Simulation summary

* ZnS (P63/mmc): LDA volume per atom 15.6 Å3/atom; vs observed: ZnS (P63mc): volume = 19.81 Å³/atom (diffraction)
* Sn6Co6Sm (P6/mmm): PBE volume per atom 16.8 Å3/atom
* In2Sc2YN5 (I4/mmm): PBEsol volume per atom 12.5 Å3/atom
* cinnabar (HgS) (P3221): PBE+D3(BJ) volume per atom 23.8 Å3/atom; vs observed: volume = 23.55 Å³/atom (diffraction)
* rhombohedral BN: LDA volume per atom 8.7 Å3/atom; vs observed: BN (F-43m): volume = 5.91 Å³/atom (diffraction)
* ordered Cd0.25Hg0.75Br2 (P-42m), biaxially strained by -2% in the (001) plane: PET-OMAD-S+D3(BJ) (machine-learned potential) volume per atom 30.2 Å3/atom
* In6AlP5As2 (R3m), -1.5% biaxial strain in the (0001) plane: GFN1-xTB (tight binding) volume per atom 25.5 Å3/atom
* L10 NiFe (P4/mmm), at 15 GPa: PBE volume per atom 10.6 Å3/atom; vs observed: NiFe (P4/mmm) at ambient pressure: volume = 11.49 Å³/atom (diffraction)
* SnCs2BrClI4 (I4mm), biaxially strained by -1.5% in the (001) plane: r²SCAN volume per atom 42.1 Å3/atom
* WMoTe4 (P-6m2): rev-vdW-DF2 volume per atom 25.4 Å3/atom
* In2BeP2S (P-6m2): r²SCAN volume per atom 22.8 Å3/atom
* Si3Ge5 (P-43m): PET-OMat-S (machine-learned potential) volume per atom 22.4 Å3/atom
* Al6P5N (P31m), biaxially strained by +1.2% in the (0001) plane: PBEsol volume per atom 18.6 Å3/atom
* HgMgH3F (Amm2), at 4 GPa: MACE-MPA-0 (machine-learned potential) volume per atom 11.5 Å3/atom
* VSnN2 (R-3m): PET-OMat-S (machine-learned potential) volume per atom 12.3 Å3/atom
* NbZrO4 (P-4m2), -2.4% biaxial strain in the (001) plane: PBE volume per atom 10.9 Å3/atom